Calculated properties

At the DFT-PBE level, the (11-20) face of CoAuIn2Al2 (R-3m) (4.2 Å film) shows a work function of 4.08 eV.

In the lab, HfTiO4 (orthorhombic, Pbcn) shows an optical gap of 3.42 eV (film, annealed, indirect allowed transition, XPS Hf:Ti 0.38:0.62, optical absorption). According to HSEsol, a neutral Hf vacancy in HfTiO4 (Pc) (24-atom cell) has a calculated largest gap near EF of 1.724 eV, a calculated E_gap (HOMO-LUMO) of 1.056 eV, a net spin magnetic moment per cell of 4 μB and a maximum site-projected spin moment of 0.678 μB.

According to DFT (LDA), the (11-20) surface of CoPd (R-3m) (9.2 Å film) (remark: doubtful) has a spin polarisation in the vicinity of the Fermi level of -74.07 %.

According to PET-MAD-S 1.6+D3(BJ) (machine-learned potential), the (10-10) face of In5GaP6 (P31m) (12.5 Å film) has a surface energy of 0.80 J/m^2.

At the DFT-HSE06 level, the (10-10) face of Sc2InN3 (P-3m1) (11.2 Å film) shows an electron affinity χ of 3.18 eV.

According to DFT-r2SCAN, Ta4As3P (C2) (remark: doubtful) has a calculated E_gap (HOMO-LUMO) of 0.239 eV.

According to RPBE, NaLi5MnCl8 (Immm) (remark: doubtful: it includes the strain energy of another functional's geometry) has an E_form of -1.63 eV per atom.

At the optB88-vdW level, Sc5InN6 (C2/m) shows an electron effective mass of 0.31 m0.

According to DFT-PBEsol, a neutral Sb-on-As antisite (site 5 of 5) in Ga2Al5As5Sb2 (R3m) (42-atom cell, from the pure elements) has a defect formation energy of 0.62 eV.

According to DFT-PBEsol, titanium dioxide (Pnma) has a unit-cell edge length a of 5.907 Å, a b lattice parameter of 3.718 Å and a unit cell dimension c of 9.009 Å.

Measurements on undoped GaP0.5As0.5 (alloy, F-43m) find a band gap of 2.05 eV. According to DFT-r2SCAN, a neutral Ga vacancy (next to 4 P) in Ga2PAs (R3m) (32-atom cell) has a calculated largest gap near EF of 1.385 eV and a calculated E_gap (HOMO-LUMO) of 0.000 eV.

According to DFT-r2SCAN, the (100) face of HfW (Cmmm) (6.7 Å film) (remark: doubtful: it includes the strain energy of another functional's geometry) has a surface energy of 2.47 J/m^2.

At the DFT-PBEsol level, a tin substitutional on antimony in yttrium platinum antimonide (F-43m) (1 in 8) (remark: doubtful: it includes the strain energy of another functional's geometry) shows a ΔE_sub of 0.40 eV.

At the HSE06@PBE level, a 2D form of BiSb3SeTe5 (Cm) (2 layers) shows a calculated Eg^dir of 0.619 eV.

According to DFT-PBEsol, SnSi3O8 (Cmmm) has a unit-cell edge length a of 6.058 Å, a b lattice parameter of 6.229 Å and a unit cell dimension c of 5.679 Å.

According to DFT-PBE, an indium substitutional on molybdenum (site 2 of 2) in molybdenum mononitride (P63/mmc) (1 in 16) has a near-Fermi-level density of states (DOS, window half-width ≈ 0.4 eV) of 0.405 states/eV per atom.

At the DFT-r2SCAN level, the (100) face of CeNi2GaAs (I4mm) (4.1 Å film) shows an electron affinity χ of 3.98 eV.

According to DFT-PBE, the (100) surface of PdNiGe2 (Pmn21) (3.5 Å film) has a near-Fermi-level density of states (DOS, window half-width ≈ 0.2 eV) of 0.639 states/eV per atom.

According to vdW-DF-cx, a neutral aluminum-on-copper antisite defect in chalcopyrite copper aluminum diselenide (32-atom cell, from the pure elements) has a defect formation energy of 2.17 eV.

According to PW91, a (110) surface slab of CuInAl (about 9 Å thick, with Mg for the outermost In) (remark: doubtful) has a near-Fermi-level density of states (DOS, window half-width ≈ 0.2 eV) of 0.360 states/eV per atom.

According to DFT-PBEsol, Mg3SeO6 (R-3) has a bulk modulus B0 of 141 GPa.

According to PET-MAD-S 1.6 (machine-learned potential), TaV2B6 (R-3m) has a V/N of 8.2 Å3/atom.

At the DFT-PBE level, a (110) surface slab of aluminum arsenide (about 14 Å thick) shows an ionization energy of 5.32 eV.

In the lab, MnBi2Te4 (R-3m) shows a band gap of 0.17 eV (single crystal, 30 K, infrared interband onset). According to PBE+D3(BJ), MnBi2Te4 (R-3m) has a calculated VBM–CBM gap of 0.30 eV.

At the DFT-PBEsol level, the (10-10) surface of wurtzite AlN (P63mc) (10.8 Å film) shows a surface energy of 2.31 J/m^2.

According to DFT-PBEsol, the (010) face of TaWGeSi3 (Amm2) (4.6 Å film) has an avg. NN distance rNN of 2.558 Å, a film thickness (nucleus to nucleus) of 3.185 Å and a separation of the closest pair of atoms of 2.536 Å.

At the DFT-PBE level, a boron substitutional on carbon in Nb2SC MAX phase (1 in 8) (remark: doubtful: it includes the strain energy of another functional's geometry) shows a ΔE_sub of -0.34 eV.

At the DFT-PBEsol level, the (110) surface of NiCu (C2/m) (4.7 Å film) shows a work function of 4.45 eV.

At the PBE0@PBE level, the (11-20) face of InGaAsP (P3m1) (6.2 Å film) shows an electron affinity χ of 3.80 eV.

At the revPBE level, the (001) face of NaBiO2 (C2/c) (4.8 Å film) shows an electron affinity χ of 2.08 eV.

At the HSE06@PBE level, antifluorite potassium hexachloroplatinate shows a calculated Eg^dir of 3.176 eV.

At the DFT-PBE level, LiKF2 (I-42d) shows a calculated VBM–CBM gap of 6.31 eV.